First-principles data

crystal & symmetry & system & theory & remark & result & measured \\
\hline
Mo3V2Nb4 & P-3m1 & ε_biax = -2% in the (0001) plane & OFR2 & - & density of states within about 0.2 eV of the Fermi energy 1.081 states/eV per atom & - \\
Ag3Pt2 & I4/mmm & - & optB88-vdW & - & enthalpy of formation 0.01 eV per atom & - \\
bromine & I4/m & - & B1WC & - & calculated electronic band gap 2.74 eV & - \\
PtWHf2 & P4/mmm & - & PBEsol & - & density of states within about 0.2 eV of the Fermi energy 0.669 states/eV per atom; mean carrier speed at the Fermi energy 4.571 10⁵ m/s; shear modulus (VRH average) 72.55 GPa; E_VRH 193.7 GPa; elastic tensor component C11 276.7 GPa; elastic tensor component C12 176.3 GPa & - \\
In2V3TiB2 & P3m1 & - & MVS & - & density of states within about 0.2 eV of the Fermi energy 0.429 states/eV per atom & - \\
Al3Tl4AgBa2 & P-4m2 & - & PBEsol & - & density of states within about 0.2 eV of the Fermi energy 0.401 states/eV per atom & - \\
PdMn2Hf3 & P4/mmm & ε_biax = +2% in the (110) plane & LDA & - & density of states within about 0.2 eV of the Fermi energy 0.619 states/eV per atom & - \\
ordered Hf0.5Zr0.5Fe2 & P-3m1 & - & MACE-MPA-0 (machine-learned potential) & without LO-TO splitting & ω_max(Γ) 265 cm^-1 & - \\
SnSc3C2 & P63/mmc & - & HSE06 & - & calculated electronic band gap 0.00 eV & - \\
molybdenum diselenide & C2/m & - & r²SCAN+rVV10 & - & enthalpy of formation -0.64 eV per atom & MoSe2 (P63/mmc): formation enthalpy -234.2 kJ/mol (powder, 298.15 K, fluorine-combustion calorimetry) \\
Hf2Ga3 & Cmcm & +0.75% uniaxial strain along [010] & PBEsol & doubtful & elastic strain energy 0.473 meV per atom & - \\
ZnPt2Co & P4mm & - & LDA & - & enthalpy of formation -0.17 eV per atom & - \\
P2-sodium cobalt oxide & - & - & mBEEF & - & volume per atom 9.3 Å^3/atom & - \\
C4H11NO2 & P21/c & pressurized to 1.5 GPa & r²SCAN+D3(BJ) & - & effective mass of electrons 1.13 mₑ & - \\
fergusonite lutetium niobate & C2/c & ε_biax = +4.5% in the (001) plane & optB86b-vdW & - & elastic strain energy 16.55 meV per atom; avg. in-plane stress (+ = tension) 2.125 GPa & - \\
NbInF8 & Amm2 & - & PET-MAD-S 1.6+D3(BJ) (machine-learned potential) & - & volume per atom 12.3 Å^3/atom & - \\
CuPd2Zr3 & Cmmm & - & vdW-DF3-opt2 & - & calculated electronic band gap 0.00 eV & - \\
SnSc5ZrMg & Amm2 & - & LDA & - & density of states within about 0.2 eV of the Fermi energy 1.693 states/eV per atom & - \\
Sr4N2FCl & R-3m & - & HSE06 & - & enthalpy of formation -1.69 eV per atom & - \\
C14 Co2Ta & P63/mmc & ε_biax = +3.6% in the (10-10) plane & EAM (force field) & - & volume per atom 13.5 Å^3/atom & unstrained Co2Ta (Fd-3m): volume 12.59 Å³/atom (diffraction) \\
C3H6MoN2O6 & P21/m & - & HSE06 & - & calculated electronic band gap 4.11 eV & - \\
SnOsTaLi & F-43m & - & r²SCAN & - & elastic tensor component C44 112.8 GPa; Poisson's ratio (Hill) 0.298; vL (polycrystal) 4.814 km s⁻¹; polycrystalline shear wave velocity 2.583 km s⁻¹; Debye characteristic temperature from elastic data 342.3 K & - \\
Zn4Pb3SiAs8 & C2 & - & r²SCAN & - & avg. NN distance at the Pb site (4 neighbors) 2.735 Å & - \\
BaSr5 & P4/mmm & in the Sr5Ca lattice & HSE06 & - & calculated electronic band gap 0.00 eV & - \\